Computed values

Ga₃AsSb₂ [#156], substitutional tin impurity at the gallium site (Sn_Ga) (next to 4 Sb), 1 out of 12 by PBE => DOS near EF (about ±0.4 eV) 0.126 states/eV per atom
Heusler Co₂MnGa [#225] by PBE => lattice parameter along the a axis 5.710 Å, calculated density 8.654 g cm⁻³, average distance from each atom to its closest neighbor 2.472 Å, minimum distance between any two atoms 2.472 Å [measured: a = 5.767 Å (Heusler)]
η2-AlCu [C2/m], Fe substituting for Al (next to 5 Al and 6 Cu), 1 in 15 by PBE => substitution energy E_sub 1.16 eV
osmium [#194] by r2SCAN => volume per atom 14.0 Å³/atom [measured: volume = 13.98 Å³/atom (diffraction)]
(11-20)-oriented PdPtTe₂ surface [#164], d_slab = 8.4 Å by PBEsol => DOS near EF (about ±0.2 eV) 0.462 states/eV per atom
ordered Sn₀.₇₅Si₀.₂₅O₂ [#65] by PBEsol => lattice parameter along the a axis 6.532 Å, b lattice parameter 6.544 Å, c 6.177 Å
rock-salt CaTe [Fm-3m], (001) surface, 12.6 Å film by PET-OMAD-S (machine-learned potential) => surface energy σ 0.32 J/m²
ordered Sn₀.₂Si₀.₈C [#119], substitutional nitrogen impurity at the carbon site (N_C) (site 1 of 3), 1 out of 25 by PBE+D3 => theoretical max. energy gap near EF 1.031 eV, theoretical energy separation between the highest filled and lowest empty states 0.000 eV
MnFe₂Co₆Si₃ [#139] by PBE => lattice parameter along the a axis 3.980 Å, c 16.91 Å
(100)-oriented Ga₂AlP₃ surface [#44], d_slab = 11.7 Å by LDA => ionization energy 5.58 eV
WNi [P4/mmm] by AM05 (remark: doubtful: it includes the strain energy of another functional's geometry) => E_f 0.04 eV per atom
Sn₃S₅Se [#8] by LDA (remark: doubtful: it includes the strain energy of another functional's geometry) => E_f -0.48 eV per atom
VSn₂S₆ [#12], 2D form, layer number N = 1 by PBE => WF 5.94 eV
(100)-oriented ordered Si₂.₅Ge₁.₅C surface [#119], d_slab = 3.6 Å by r2SCAN => EA 4.40 eV
Ba₂TiSnO₆ [#38], neutral missing tin atom (V_Sn), 40 atoms per supercell by LDA => total spin magnetic moment of the cell 3.994 μB, largest local magnetic moment (spin contribution) 0.276 μB
Sb4S3Te3 [Cm] by HSE06@PBE (remark: doubtful: the gap is so narrow that the bands may be crossed or inverted) => theoretical minimum vertical band gap 0.108 eV
NbWS2Se2 [Cm], sheet, 1 layer by PBE+D3(BJ) => theoretical energy band gap 0.00 eV
HfSSe [Pm], neutral Se-on-S antisite (site 3 of 4), 24-atom cell, from the pure elements by PBE+D3(BJ) (remark: doubtful) => defect formation enthalpy ΔHf 0.57 eV
hcp Rh [P63/mmc], (0001) surface, 15.2 Å film by PBEsol => surface energy σ 2.33 J/m²
(10-10)-oriented PdNi surface [#166], d_slab = 3.9 Å by PBE => DOS near EF (about ±0.2 eV) 1.734 states/eV per atom, spin polarization near EF -71.85 %, largest local magnetic moment (spin contribution) 0.922 μB
(10-10)-oriented 4H hexagonal metallic silver surface, d_slab = 4.9 Å by PBEsol => average distance from each atom to its closest neighbor 2.796 Å, z_max − z_min of the slab's atomic positions 3.433 Å, minimum distance between any two atoms 2.789 Å
TaW2ZrSe8 [Pmm2] by r2SCAN+D3(BJ) => volume per atom 22.0 Å³/atom
ordered AlP₀.₇₅As₀.₂₅ [#121], neutral oxygen interstitial defect (Oᵢ), 40-atom supercell at -0.5% (001) epitaxial strain by HSE06@PBE => theoretical max. energy gap near EF 2.333 eV, theoretical energy separation between the highest filled and lowest empty states 2.333 eV
(010)-oriented GeCSi₆ surface [#8], d_slab = 7.4 Å by PBE (remark: doubtful: the gap is so narrow that the bands may be crossed or inverted) => theoretical energy band gap 0.04 eV
In2GaAlN4 [Cm] by HSE06@PBE => theoretical energy band gap 1.77 eV
r-boron nitride [#160], 2D form, layer number N = 1 by LDA (VWN) => harmonic mean of the directional hole effective masses 0.628 m_e
Mo2C [Pbcn], (010) surface, 6.0 Å film by MACE-MPA-0 (machine-learned potential) => surface energy σ 2.92 J/m²
(001)-oriented rocksalt lead monosulfide surface, d_slab = 17.7 Å by HSE06@PBE => ionization energy 4.58 eV [measured: PbS (Fm-3m): ionisation energy = 5 eV (photoemission threshold)]
Ba4Se3S5 [P1], Sb substituting for S (site 4 of 5), 1 in 15 by r2SCAN+rVV10 => theoretical max. energy gap near EF 0.544 eV, theoretical energy separation between the highest filled and lowest empty states 0.000 eV
(100)-oriented ordered PtGe₀.₅Si₀.₅ surface [#31], d_slab = 3.6 Å by revPBE => WF 4.70 eV
(0001)-oriented indium metal surface [#166], d_slab = 14.2 Å by PBE => theoretical energy band gap 0.00 eV [measured: bulk In (phase not stated): band gap = 0 eV (a metal, no gap)]
IrRu [#12] by MS2 => DOS near EF (about ±0.4 eV) 0.909 states/eV per atom